DFT results

Crystal; Symmetry; Case; Method; Remark; Result; experiment
Cs2GeClBr5; I4mm; -; GGA-PBEsol; without LO-TO splitting; top optical phonon 273 cm⁻¹; -
Al5P3Sb2; R3m; -; GGA-PBEsol; -; energy of formation -0.31 eV per atom; -
α-SnS; -; biaxially strained by +3% in the (100) plane; r²SCAN; -; "lattice constant a 11.08 Å; lattice constant b 4.073 Å; lattice constant c 4.686 Å; density 4.734 g/cm³; mean distance to the nearest neighbour 2.637 Å; shortest distance from Sn to its first shell of neighbours 2.637 Å"; "SnS (Pnma): a = 11.201, b = 3.988, c = 4.332 Å (powder XRD, on the paper's own axes); unstrained SnS (herzenbergite, Pnma): density 5.197 g/cm³ (calculated from cell, X-ray)"
BiPSe3; R3m; pressure: 3 GPa; r²SCAN+D3(BJ); -; "lattice constant a 3.821 Å; lattice constant c 27.42 Å; density 6.854 g/cm³; mean distance to the nearest neighbour 2.679 Å; mean distance from the P site to its 6 nearest neighbours 2.628 Å"; -
CaLaPt4; C2/m; -; SG4; -; volume 21.6 Å³ per atom; -
SrAg2S2; I41/amd; -; GGA-PBEsol; -; calculated band gap 1.91 eV; -
RhIn2; I4/mcm; -; r²SCAN; doubtful; resistivity times mean free path, ρλ (along c) 21.34 10⁻¹⁶ Ω m²; -
Ba3Sb2O8; R-3m; -; HSE06+BSE; -; "binding energy of the lowest direct exciton 0.954 eV; energy of the lowest bright exciton 4.012 eV; refractive index at 589 nm with excitons 1.941"; -
ZrVNi2Ge4; P4mm; -; r²SCAN; -; "density 7.641 g/cm³; mean distance to the nearest neighbour 2.516 Å; lattice constant a 3.691 Å; lattice constant c 8.775 Å; mean distance from the V site to its 12 nearest neighbours 2.749 Å"; -
LaBi2O4Br; P4/mmm; uniaxially strained by -1.6% along [100]; GGA-PBEsol; -; static permittivity 30.0; -
Cs2SnCl2I2; I4/mmm; -; HISS+SOC; -; bulk modulus 14 GPa; -
MgCaZn3O5; Imm2; -; SevenNet-l3i5 (machine-learned potential); -; energy of formation -1.91 eV per atom; -
CsBiS2; R3m; on the lattice of TlBiS2; HSE06; -; calculated band gap 1.72 eV; unstrained CsBiS2 (β, CsSbS2 type, P21/c): band gap 1.43 eV
InGa2AlAs4; Pmm2; biaxially strained by +2.4% in the (100) plane; SOGGA; -; volume 24.6 Å³ per atom; -
InI; Cmcm; -; HSE06; -; calculated smallest direct gap 1.873 eV; -
SrCuGe; P63/mmc; biaxially strained by -0.8% in the (11-20) plane; PET-MAD-S 1.6 (machine-learned potential); without LO-TO splitting; top optical phonon 211 cm⁻¹; -
Ta3Pd; Pm-3n; -; GGA-PBEsol; -; volume 16.9 Å³ per atom; -
MgY2O4; Imma; -; HSE06; -; volume 13.9 Å³ per atom; -
NaBiF4; I41/amd; -; r²SCAN; -; calculated smallest direct gap 5.341 eV; -
NiPt5Cu4Ga2; C2/m; -; r²SCAN+SOC; -; density of states within about 0.4 eV of the Fermi level 0.422 states/eV per atom; -
MgZn5; P-6m2; on the lattice of MgAl5; r²SCAN; -; "density of states within about 0.2 eV of the Fermi level 0.282 states/eV per atom; Drude plasma energy (mean over directions) 8.447 eV; Drude plasma energy (in the basal plane) 7.570 eV; Drude plasma energy (along c) 9.972 eV; resistivity times mean free path, ρλ (mean over directions) 9.762 10⁻¹⁶ Ω m²; resistivity times mean free path, ρλ (in the basal plane) 11.44 10⁻¹⁶ Ω m²"; -
KBr; P42/mnm; -; GGA-PBEsol; -; static permittivity 3.5; KBr (Fm-3m): static permittivity 4.9
MoSi; Cmcm; -; r²SCAN; -; volume 14.0 Å³ per atom; -
SrCaMg4Al2Sn2; Amm2; -; GGA-PBEsol; -; volume 25.4 Å³ per atom; -
LiN3; R-3m; -; DD-PBE0; -; calculated band gap 6.79 eV; -
AuGaSe2; C2; lattice fixed to that of AuInSe2; GGA-PBEsol; doubtful; "mean electronic relative permittivity 14.93; long-wavelength refractive index (mean over directions) 3.863"; -
monoclinic BaBiO3; C2/m; -; HSE06; -; volume 16.4 Å³ per atom; volume 16.51 Å³/atom (diffraction)
Sc4CuAg3; Im-3m; -; PET-OMAD-S (machine-learned potential); -; volume 18.7 Å³ per atom; -
Zr3PtAl3Ge2; P-62m; -; r²SCAN; -; density of states within about 0.2 eV of the Fermi level 0.695 states/eV per atom; -
Mo2RhCo; Pmmm; +3.6% uniaxial strain along [001]; BLYP; -; "density of states within about 0.2 eV of the Fermi level 0.718 states/eV per atom; mean Fermi velocity 4.080 10⁵ m/s"; -
Sr2CdSi; Amm2; -; HSEsol; -; "density of states within about 0.2 eV of the Fermi level 0.460 states/eV per atom; mean Fermi velocity 3.161 10⁵ m/s; shear modulus (Hill average) 22.15 GPa; Young's modulus (Hill average) 54.76 GPa; Poisson's ratio (Hill average) 0.236; longitudinal speed of sound in a polycrystal 3.904 km/s"; -
Hf3TaO; Pm-3m; uniaxially strained by +4.5% along [110]; OFR2; -; volume 17.4 Å³ per atom; -